Simulation summary

compound & symmetry & system & measured & functional & remark & result \\
\hline
Ni$_6$SiS$_2$ & I4mm & Al-on-Si substitution, 1/4 substitution & - & r²SCAN & - & density of states within about 0.4 eV of the Fermi level 0.600 states/eV per atom \\
BiSBr & P2$_1$/m & isolated sheet, 5-layer & - & rVV10 & - & cleavage energy 0.3 J/m² \\
Np & P4/nmm & substitutional Zr (site 2 of 2), 1/32 substitution & - & r²SCAN & - & lattice constant a 4.581 Å; lattice constant c 3.485 Å; mean distance from the doped site to its 4 nearest neighbours 2.796 Å; change in volume per atom 0.744 % \\
SnGeSe$_3$ & P2$_1$/c & isolated sheet, 2-layer & - & r2SCAN+rVV10 & - & electron affinity 4.1 eV \\
Mg2MnO3 & C2/m & - & - & AM05 & - & largest spin moment on one atom 4.425 μB \\
intermetallic BaAg$_2$ & P6/mmm & (11$\bar{2}$0)-oriented surface, 12.0 Å thick film & - & mBEEF & doubtful: it includes the strain energy of another functional's geometry & surface energy 0.6 J/m² \\
intermetallic Cu$_2$Al$_5$ & - & (101)-oriented slab, thickness ≈ 8 Å, Co substituted for the outermost Cu & - & r²SCAN & - & net magnetic moment 0.1 μB per atom \\
Bi$_2$OS$_2$ & Cmme & Sb-on-S substitution (4-fold site), 1/12 substitution & - & PET-OMat-S (machine-learned potential) & doubtful: it includes the strain energy of another functional's geometry & substitution energy 1.7 eV \\
ZnReF6 & R-3 & Al substituting for Zn, 1 in 4 & - & HSE06 & - & theoretical widest gap near the Fermi level 2.746 eV; theoretical gap between filled and empty levels 0.016 eV; net spin moment of the cell 11 μB; largest spin moment on one atom 1.825 μB \\
intermetallic Mn$_5$Co & Cmmm & - & - & LDA+SOC & - & density of states within about 0.2 eV of the Fermi level 1.596 states/eV per atom; largest spin moment on one atom 0.004 μB \\
intermetallic Nb$_7$Rh & R$\bar{3}$m & neutral H interstitial, 32-atom supercell & - & r2SCAN+SOC & - & density of states within about 0.4 eV of the Fermi level 0.799 states/eV per atom \\
Pt3Si & Pnma & Sb substituting for Si, 1 in 8 & - & optB88-vdW & doubtful: it includes the strain energy of another functional's geometry & substitution energy 1.8 eV \\
intermetallic Sc$_3$NiAl$_5$ & P31m & - & - & HSE06 & - & density of states within about 0.4 eV of the Fermi level 0.256 states/eV per atom \\
scheelite VScO$_4$ & - & - & VScO4 (I41/amd): volume 11.79 Å³/atom (296 K, diffraction) & PET-OMat-S (machine-learned potential) & - & volume 11 Å³ per atom \\
intermetallic Ir$_2$CoZn & - & (110)-oriented slab, thickness ≈ 8 Å, Fe substituted for the outermost Co & - & LDA & - & work function 5.1 eV \\
TaWMo2S8 & Pm & neutral S vacancy (site 5 of 8), 24-atom cell, from the pure elements & - & r2SCAN+D3(BJ) & - & formation energy 3.6 eV \\
intermetallic Ir$_2$Rh$_3$Pt$_2$ & C2/m & - & - & PBEsol & - & formation energy 0.0 eV per atom \\
intermetallic Co$_2$Pt$_3$Cu$_7$ & Cmmm & - & - & PBEsol & - & net magnetic moment 0.3 μB per atom \\
Ti$_6$NO$_2$ & P$\bar{3}$1m & (11$\bar{2}$0)-oriented surface, 7.7 Å thick film & - & HSE06 & - & density of states within about 0.2 eV of the Fermi level 0.643 states/eV per atom \\
Sc$_4$BiSe$_2$ (scandium bismuth selenide) & P2$_1$/m & Sn-on-Bi substitution, 1/4 substitution & - & r²SCAN & - & lattice constant a 3.936 Å; lattice constant b 12.84 Å; lattice constant c 6.591 Å; mean distance from the doped site to its 6 nearest neighbours 2.970 Å; change in volume per atom -0.083 % \\
TaN (tantalum nitride) & I4$_1$md & S-on-N substitution, 1/18 substitution & - & HSE06 & doubtful: it includes the strain energy of another functional's geometry & substitution energy 3.2 eV \\
Sc$_2$C (scandium carbide) & P$\bar{3}$m1 & - & - & r²SCAN & - & volume 18 Å³ per atom \\
NaCaP (sodium calcium phosphide) & F$\bar{4}$3m & (110)-oriented surface, 9.5 Å thick film & - & optB88-vdW & doubtful: it includes the strain energy of another functional's geometry & surface energy 0.7 J/m² \\
NiRhF$_6$ (nickel rhodium fluoride) & R$\bar{3}$ & - & - & PET-OMat-S (machine-learned potential) & - & volume 13 Å³ per atom \\
intermetallic TaIr$_7$ & Fm$\bar{3}$m & neutral vacancy on the Ta sublattice, 32-atom supercell & - & PBEsol & - & density of states within about 0.4 eV of the Fermi level 0.806 states/eV per atom \\
LaRu$_2$Ga$_2$B (lanthanum ruthenium gallium boride) & P4/mmm & Li-on-Ga substitution, 1/8 substitution & - & r²SCAN & - & lattice constant a 4.201 Å; lattice constant c 5.620 Å; mean distance from the doped site to its 5 nearest neighbours 2.620 Å; change in volume per atom 0.045 % \\
Au$_4$InSi (gold indium silicide) & P$\bar{1}$ & (100)-oriented surface, 13.4 Å thick film & - & LDA & doubtful: it includes the strain energy of another functional's geometry & surface energy 1.0 J/m² \\
InGaAs$_2$ (indium gallium arsenide) & Pmm2 & S-on-As substitution (next to 3 Ga and 1 In), 1/12 substitution & - & r²SCAN & doubtful & substitution energy 0.3 eV \\
Ge$_5$Si$_2$C & Cmm2 & B-on-C substitution, 1/4 substitution & - & GFN1-xTB (tight binding) & - & density of states within about 0.4 eV of the Fermi level 0.342 states/eV per atom \\
Bi$_2$O$_2$Te & I4/mmm & - & - & HSE06 & - & density of states within about 0.4 eV of the Fermi level 0.023 states/eV per atom \\
LaAuZn2 & Cmcm & (001) surface, 10.1 Å film & - & MACE-MPA-0 (machine-learned potential) & - & surface energy 0.9 J/m² \\
Mo$_2$TaCN$_2$ & P$\bar{6}$m2 & (11$\bar{2}$0)-oriented surface, 7.2 Å thick film & - & PBEsol & - & density of states within about 0.2 eV of the Fermi level 0.493 states/eV per atom \\